Crystal; Space group; System; observed; Theory; Remark; Result
bcc indium metal(001); -; film 5.7 angstroms in thickness; -; DFT (PBE); -; "mean distance to the nearest neighbour 3.283 Å; distance between the film's outermost nuclei 3.752 Å; shortest distance between two atoms 3.283 Å"
ordered GaP0.5As0.5; Cm, no. 8; -; -; r2SCAN meta-GGA; -; "lattice constant a 13.03 Å; lattice constant b 3.929 Å; lattice constant c 11.11 Å; β of the conventional cell 115.2 °"
germanium(II) telluride (GeTe); -; 2D sheet; -; BLYP; -; electron affinity 3.04 eV
Al4Sb3P; P-43m; neutral Al vacancy, 32-atom cell; -; DFT (PBE); -; "calculated widest gap near the Fermi level 0.575 eV; calculated gap between filled and empty levels 0.000 eV"
marcasite-type osmium diphosphide(010); -; film 8.8 angstroms in thickness; -; DFT-LDA; -; ionization energy 5.39 eV
In2Ga2AlAs5; Cm, no. 8; neutral V_Ga center (site 2 of 2), 30-atom cell, chemical potentials of the pure elements; -; DFT (PBE); doubtful: it includes the strain energy of another functional's geometry; formation energy 2.61 eV
lanthanum rhodium oxide (LaRhO3); Pnma, no. 62; (100) surface, film 8.6 angstroms in thickness; bulk LaRhO3 (Pnma): band gap 1.6 eV; DFT-LDA; -; calculated band gap 0.00 eV
corundum-type In2O3; R-3c; (0001) surface, 9.7 Å film; In2O3 (Ia-3): electron affinity 4.5 eV; r2SCAN meta-GGA; -; electron affinity 4.86 eV
MgZnAl4O8; F-43m, no. 216; -; -; DFT (PBE); -; lattice constant a 8.172 Å
Ge2ScGaTe5; P3m1, no. 156; -; -; DFT (PBE); doubtful: it includes the strain energy of another functional's geometry; formation energy -0.40 eV per atom
TiVWMoS8; Pmm2; -; -; vdW-DF-cx; doubtful: it includes the strain energy of another functional's geometry; energy of mixing from V2WMoS8 and Ti2WMoS8 in the Pmm2 structure 2.606 meV/atom
ordered PtGe0.5Si0.5(100); Pmn21, no. 31; film 3.6 angstroms in thickness; -; DFT (PBEsol); -; work function 4.93 eV
ordered Hf0.5Zr0.5O2; P-4m2, no. 115; Bi_Zr center, on 1 of 4 sublattice sites; -; PBE0@PBE; -; "calculated widest gap near the Fermi level 4.188 eV; calculated gap between filled and empty levels 1.561 eV; net spin moment of the cell 1 μB; largest spin moment on one atom 0.166 μB"
C54 TiGe2; Fddd; (001) surface, 13.1 Å film; -; r2SCAN meta-GGA; -; work function 4.18 eV
MgZn2O3; P3m1; N substituting for O (next to 3 Mg and 1 Zn), 8.33% N; MgZn2O3 (alloy, P63mc): band gap 3.99 eV (film, optical transmission); DFT (PBEsol); -; "calculated widest gap near the Fermi level 0.960 eV; calculated gap between filled and empty levels 0.000 eV"
cadmium monoxide (CdO); Fm-3m, no. 225; -; volume 12.94 Å³/atom (diffraction); DFT-LDA; -; volume 12.6 Å³ per atom
Fe2PCl; P4mm; sheet, 1 layer; -; rev-vdW-DF2; -; magnetic moment 1.13 μB per atom
ordered Ge0.5Sn0.5O2(010); Cmmm, no. 65; film 9.8 angstroms in thickness; -; DFT (PBE); -; ionization energy 7.12 eV
AlVSe4; I-4, no. 82; -; -; DFT (PBEsol); -; "lattice constant a 5.459 Å; lattice constant c 10.13 Å"
lithium hexafluorohafnate (Li2HfF6); P-31m, no. 162; neutral V_Li center, 27-atom cell, chemical potentials of the pure elements; -; DFT (PBE); -; formation energy 7.29 eV
dipotassium fluorophosphate (K2PO3F); Pnma, no. 62; -; -; r2SCAN meta-GGA; -; electron effective mass 0.53 electron masses
plumbous fluoride (PbF2); P41212, no. 92; (001) surface, film 10.0 angstroms in thickness; -; r2SCAN meta-GGA; -; "mean distance to the nearest neighbour 2.318 Å; distance between the film's outermost nuclei 8.559 Å; shortest distance between two atoms 2.275 Å"
ReRuB4; P-6m2, no. 187; -; -; r²SCAN+rVV10; -; density of states within about 0.4 eV of the Fermi level 0.187 states/eV per atom
TaW6; C2/m; (001) surface, 21.1 Å film; -; DFT (PBEsol); -; work function 4.15 eV
HfSiC2; P3m1, no. 156; Sb_Si center (site 2 of 2), on 1 of 8 sublattice sites; -; revPBE; -; "net spin moment of the cell 1 μB; largest spin moment on one atom 0.083 μB"
B1 barium monoselenide; -; -; smallest direct gap 3.66 eV (NaCl type, single crystal, 2 K, direct gap at X point); TPSS; -; calculated smallest direct gap 2.156 eV
Mg3FeF8; Cmmm, no. 65; neutral V_F center (site 1 of 3), cell size N_atoms = 24; -; PW91; -; "net spin moment of the cell 7 μB; largest spin moment on one atom 3.530 μB"
IrRh5; -; (100) slab, approx. thickness: 13 Å, orientation: {111} (parent cubic basis), substitution: Pt for outermost Rh; -; DFT-LDA; -; work function 5.92 eV
w-BN; P63mc; (11-20) surface, 5.1 Å film; BN (hexagonal (h-BN), P63/mmc): smallest direct gap 6.45 eV (film, doped, 300 K, photocurrent excitation spectroscopy); HSE06@PBE; -; calculated smallest direct gap 5.434 eV
Cd2ZnSeTe2(010); Imm2, no. 44; film 10.9 angstroms in thickness; -; PBE0@PBE; -; calculated band gap 2.63 eV
CSi3; Fmm2, no. 42; -; -; Tersoff (force field); -; volume 15.6 Å³ per atom
MgYLu; C2, no. 5; -; -; DFT (PBEsol); -; "density 5.852 g/cm³; mean distance to the nearest neighbour 3.330 Å; lattice constant a 10.09 Å; lattice constant b 5.867 Å; lattice constant c 6.458 Å; β of the conventional cell 121.1 °"